In experiments on Ni3Si (Pm-3m), a = 3.497 Å (L1_2) and the density is 7.87 g/cm³ (cubic, calculated from X-ray lattice constants). r²SCAN gives Ni₃Si (nickel silicide) [Pm3̄m, No. 221] a lattice parameter along the a axis of 3.465 angstrom, a ρ of 8.153 g/cm3, a mean nearest-neighbor separation of 2.450 angstrom, a shortest Ni–neighbor distance in the first coordination shell of 2.450 angstrom and a longest Ni–neighbour distance in the first coordination sphere of 2.450 angstrom.
r²SCAN gives Al3AsSb2 [P3m1] (at 0.5 GPa) a lattice parameter along the a axis of 4.243 angstrom, a cell length c of 10.41 angstrom, a ρ of 4.087 g/cm3, a mean nearest-neighbor separation of 2.560 angstrom, a shortest Sb–neighbor distance in the first coordination shell of 2.627 angstrom and a longest Sb–neighbour distance in the first coordination sphere of 2.663 angstrom.
r²SCAN predicts that intermetallic PtPd₂ [Cmcm, No. 63] (-4.5% [001] uniaxial strain) has a lattice parameter along the a axis of 4.020 angstrom, a unit cell dimension b of 12.05 angstrom, a cell length c of 3.712 angstrom, a ρ of 15.07 g/cm3, a mean nearest-neighbor separation of 2.722 angstrom and a shortest Pt–neighbor distance in the first coordination shell of 2.708 angstrom.
r²SCAN gives intermetallic Co₃Ni₅ [P2/m, No. 10] a lattice parameter along the a axis of 4.906 angstrom, a unit cell dimension b of 3.522 angstrom, a cell length c of 5.411 angstrom, a ρ of 9.212 g/cm3, a mean nearest-neighbor separation of 2.440 angstrom and an angle β between the conventional lattice vectors a and c of 114.9 degrees.
In experiments on unstrained Bi2OS2 (P4/nmm), a = 3.961, c = 13.808 Å (powder XRD). HSE06+D3 predicts that Bi2OS2 [P4/nmm] (+2% biaxial strain in the (001) plane) has a lattice parameter along the a axis of 4.006 angstrom, a cell length c of 13.75 angstrom, a ρ of 7.496 g/cm3, a mean nearest-neighbor separation of 2.502 angstrom, a shortest O–neighbor distance in the first coordination shell of 2.345 angstrom and a longest O–neighbour distance in the first coordination sphere of 2.345 angstrom.
r²SCAN gives intermetallic Ta₃Au [Cmmm, No. 65] a lattice parameter along the a axis of 3.498 angstrom, a unit cell dimension b of 4.432 angstrom, a cell length c of 9.156 angstrom, a ρ of 17.31 g/cm3 and a mean nearest-neighbor separation of 2.823 angstrom.
r²SCAN predicts that CaRhF₆ (calcium rhodium fluoride) [R3̄, No. 148] has a lattice parameter along the a axis of 5.248 angstrom, a cell length c of 14.64 angstrom, a ρ of 3.665 g/cm3 and a mean nearest-neighbor separation of 1.958 angstrom.
Experimentally, unstrained Sr3V2O8 (trigonal R-3m) has a = 5.622, c = 20.115 Å (300 K, powder XRD). r²SCAN predicts that Sr₃V₂O₈ (strontium vanadium oxide) [R3̄m, No. 166] (biaxial ε∥ = -1.2%, (0001) plane) has a lattice parameter along the a axis of 5.542 angstrom, a cell length c of 20.27 angstrom, a ρ of 4.552 g/cm3, a mean nearest-neighbor separation of 1.883 angstrom, a shortest V–neighbor distance in the first coordination shell of 1.696 angstrom and a longest V–neighbour distance in the first coordination sphere of 1.708 angstrom.
r²SCAN gives Fe4CoGa [P4/mmm] (remark: doubtful: two programs disagree under PBEsol) a lattice parameter along the a axis of 2.956 angstrom.
r2SCAN+D3(BJ) predicts that BiIn₂SbTe₆ [Pm, No. 6] (biaxial ε∥ = +1.5%, (001) plane) has a lattice parameter along the a axis of 7.547 angstrom, a unit cell dimension b of 4.365 angstrom, a cell length c of 10.37 angstrom, a ρ of 6.654 g/cm3, a mean nearest-neighbor separation of 2.976 angstrom and a shortest In–neighbor distance in the first coordination shell of 2.891 angstrom.
r²SCAN predicts that intermetallic Nb₈Ni₃Ru [C2/m, No. 12] has a lattice parameter along the a axis of 8.471 angstrom, a unit cell dimension b of 7.276 angstrom, a cell length c of 6.497 angstrom, a ρ of 8.962 g/cm3, a mean nearest-neighbor separation of 2.615 angstrom and an angle β between the conventional lattice vectors a and c of 109.2 degrees.
r²SCAN predicts that Zn₂SnGeP₄ [I4̄, No. 82] has a lattice parameter along the a axis of 5.548 angstrom, a cell length c of 11.04 angstrom, a ρ of 4.360 g/cm3, a mean nearest-neighbor separation of 2.372 angstrom, a shortest P–neighbor distance in the first coordination shell of 2.344 angstrom and a longest P–neighbour distance in the first coordination sphere of 2.509 angstrom.
r²SCAN gives CuCdGaS₃ (copper cadmium gallium sulfide) [Cm, No. 8] (biaxial ε∥ = -1.5%, (001) plane) a lattice parameter along the a axis of 12.67 angstrom, a unit cell dimension b of 3.791 angstrom, a cell length c of 5.635 angstrom, a ρ of 4.642 g/cm3, a mean nearest-neighbor separation of 2.306 angstrom and a shortest Ga–neighbor distance in the first coordination shell of 2.245 angstrom.
Measurements on Mo3Ir (Pm-3n) find a = 4.973 Å (Cr3Si type (A15)). r²SCAN gives A15 Mo₃Ir a lattice parameter along the a axis of 4.974 angstrom, a ρ of 12.96 g/cm3 and a mean nearest-neighbor separation of 2.560 angstrom.
When ZrMo2O8 (C2/c) is measured, a = 11.433, b = 7.935, c = 7.46 Å (single crystal, single-crystal diffraction, on the paper's own axes). When unstrained ZrMo2O8 (monoclinic, C2/c) is measured, the density is 4.771 g/cm³ (powder, X-ray density, X-ray diffraction). r²SCAN gives ZrMo2O8 [C2/c] (-0.75% uniaxial strain along [001]) a lattice parameter along the a axis of 11.48 angstrom, a unit cell dimension b of 7.923 angstrom, a cell length c of 7.424 angstrom, a ρ of 4.767 g/cm3, a mean nearest-neighbor separation of 1.828 angstrom and a shortest Zr–neighbor distance in the first coordination shell of 2.132 angstrom.
r2SCAN+D3(BJ) gives Te₂Se [R3m, No. 160] (biaxial ε∥ = -2.4%, (0001) plane) a lattice parameter along the a axis of 3.966 angstrom, a cell length c of 19.76 angstrom, a ρ of 6.186 g/cm3, a mean nearest-neighbor separation of 2.877 angstrom, a shortest Te–neighbor distance in the first coordination shell of 2.823 angstrom and a longest Te–neighbour distance in the first coordination sphere of 2.984 angstrom.
r²SCAN gives ScAgSn [P63mc] a lattice parameter along the a axis of 4.585 angstrom, a cell length c of 7.088 angstrom, a ρ of 6.989 g/cm3 and a mean nearest-neighbor separation of 2.805 angstrom.
As measured, ScAuSn (F-43m) at ambient pressure has a = 6.419 Å (X-ray diffraction). GGA-PBEsol gives MgAgAs-type ScAuSn (pressure: 6 GPa) a lattice parameter along the a axis of 6.304 angstrom, a ρ of 9.560 g/cm3, a mean nearest-neighbor separation of 2.730 angstrom, a shortest Au–neighbor distance in the first coordination shell of 2.730 angstrom, a longest Au–neighbour distance in the first coordination sphere of 2.730 angstrom and a volumetric strain of -5.049 %.
r²SCAN gives intermetallic CuSn [P6/mmm, No. 191] a lattice parameter along the a axis of 5.375 angstrom, a cell length c of 4.585 angstrom, a ρ of 7.913 g/cm3 and a mean nearest-neighbor separation of 2.715 angstrom.
r²SCAN gives Ba4N2HBr [R-3m] (-0.75% biaxial strain in the (0001) plane) a lattice parameter along the a axis of 4.046 angstrom, a cell length c of 44.68 angstrom, a ρ of 5.177 g/cm3, a mean nearest-neighbor separation of 2.886 angstrom, a shortest Br–neighbor distance in the first coordination shell of 3.445 angstrom and a longest Br–neighbour distance in the first coordination sphere of 3.445 angstrom.
r²SCAN predicts that Cs₂SnBrCl₃I₂ [Fmm2, No. 42] (biaxial ε∥ = +1%, (100) plane) has a lattice parameter along the a axis of 10.41 angstrom, a unit cell dimension b of 11.40 angstrom, a cell length c of 11.54 angstrom, a ρ of 3.998 g/cm3, a mean nearest-neighbor separation of 2.886 angstrom and a shortest Cs–neighbor distance in the first coordination shell of 3.870 angstrom.
r²SCAN predicts that KMgPCl₆ [P312, No. 149] has a lattice parameter along the a axis of 6.386 angstrom, a cell length c of 6.954 angstrom, a ρ of 2.076 g/cm3, a mean nearest-neighbor separation of 2.517 angstrom, a shortest P–neighbor distance in the first coordination shell of 2.431 angstrom and a longest P–neighbour distance in the first coordination sphere of 2.431 angstrom.
r²SCAN predicts that BeHg₂ZnTe₄ (beryllium mercury zinc telluride) [R3m, No. 160] (biaxial ε∥ = +1.2%, (101̄0) plane) has a lattice parameter along the a axis of 4.371 angstrom, a cell length c of 44.20 angstrom, a ρ of 6.641 g/cm3, a mean nearest-neighbor separation of 2.652 angstrom, a shortest Te–neighbor distance in the first coordination shell of 2.452 angstrom and a longest Te–neighbour distance in the first coordination sphere of 2.822 angstrom.
r²SCAN gives intermetallic TaMoRh₆ [P6̄m2, No. 187] a lattice parameter along the a axis of 5.481 angstrom, a cell length c of 4.370 angstrom, a ρ of 13.06 g/cm3 and a mean nearest-neighbor separation of 2.695 angstrom.